WMoS4 (P-6m2), +3% biaxial strain in the (0001) plane | PBE+D3(BJ) | mean atomic volume: 18 A^3/atom
Pb4C3Ge (#115), +2% biaxial strain in the (001) plane, other dimensions held | DFT-PBEsol (remark: doubtful) | strain energy per atom: 7.766 meV/atom
Ge3Si5 (#156) | DFT-PBE | formation energy: 0.0 eV/atom
SnPbSi2Ge4 (#82), -1% biaxial strain in the (001) plane | DFT-HSE06 | computed band gap: 0.5 eV
CuVGe2O6 (C2/c) | PBE+U | a: 9.963 Å | unit-cell parameter b: 9.196 Å | lattice constant c: 5.467 Å | cell angle beta (conventional cell): 107.1 degrees
KNaSe (#129) | DFT-PBEsol | lowest optical-branch frequency at the BZ center (negative for an imaginary mode): 84.98 cm⁻¹ | average ε∞: 3.666 | isotropically averaged refractive index n(λ → ∞): 1.915 | extraordinary minus ordinary refractive index: -0.001
HgZnSTe (#156) | Stillinger-Weber (force field) (remark: without LO-TO splitting) | highest phonon wavenumber at q = 0 (without LO–TO splitting): 415 cm⁻¹
Mn2STe (#156) | DFT-PBE (remark: not the ground state) | formation energy: -0.2 eV/atom
SnPtS4 (#164), +2.25% biaxial strain in the (0001) plane | GW (G0W0@PBE) | computed band gap: 0.9 eV
GaAlAs2 (#156), -2% biaxial strain in the (0001) plane | SevenNet-0+D3(BJ) (machine-learned potential) (remark: without LO-TO splitting) | highest phonon wavenumber at q = 0 (without LO–TO splitting): 313 cm⁻¹
cubic perovskite BTO | WC | computed band gap: 1.7 eV [experiment: band gap = 3.41 eV (thermal gap from high-temperature equilibrium conductivity (above 600 C), conductivity minimum vs PO2)]
Cd2ZnTe3 (#119) | PET-OMat-S+D3(BJ) (machine-learned potential) | mean atomic volume: 32 A^3/atom
CuInF4 (#65) | DFT-PBEsol | a: 6.805 Å | unit-cell parameter b: 7.239 Å | lattice constant c: 3.340 Å | theoretical density: 5.134 g cm⁻³ | average nearest-neighbor distance: 2.117 Å
NbSi4C5 (#119) | DFT (LDA) | electronic density of states near the Fermi level (within about 0.2 eV): 0.294 states/eV per atom
PdAuCu2Sn2 (Cmcm) | PET-OMAD-S (machine-learned potential) | formation energy: -0.2 eV/atom
SrHfO3 (strontium hafnate) (#74), +1% uniaxial strain along [100], other dimensions held | DFT-PBEsol | computed lowest direct bandgap: 4.058 eV [experiment: SrHfO3 (Pnma): band gap = 6.1 eV (film, spectroscopic ellipsometry)]
Pb4Ta2O9 (#164) | DFT-PBE | harmonic mean of the directional hole effective masses: 1.512 m0
ZrPtS4 (P2/m) | DFT (LDA) (remark: doubtful: it includes the strain energy of another functional's geometry) | formation energy: -1.1 eV/atom
Hf3Ti5Si8 (#6) | rVV10 (remark: doubtful: it includes the strain energy of another functional's geometry) | formation energy: -0.7 eV/atom
2H-tungsten diselenide, -2.25% biaxial strain in the (0001) plane | HSE06@PBE | computed band gap: 1.3 eV [experiment: unstrained WSe2 (2H, P63/mmc): band gap = 1.3 eV (time-resolved ARPES)]
Ta2NbN3 (#25), +3% uniaxial strain along [010] | DFT-PBEsol | mean atomic volume: 11 A^3/atom
Sc2InAl3Cu3O12 (#8) | DFT-r2SCAN | theoretical density: 4.855 g cm⁻³ | average nearest-neighbor distance: 1.918 Å | a: 5.655 Å | unit-cell parameter b: 9.783 Å | lattice constant c: 8.473 Å | cell angle beta (conventional cell): 102.8 degrees
2H-silicon carbide (#186), started as wurtzite | r2SCAN+D3(BJ) | computed band gap: 2.7 eV [experiment: band gap = 3.3 eV (2H)]
HfV2MoN4 (P2/m), -0.8% biaxial strain in the (001) plane | DFT-PBE | maximum first-shell V–neighbour separation r_max: 2.195 Å | (001) out-of-plane strain: 0.390 %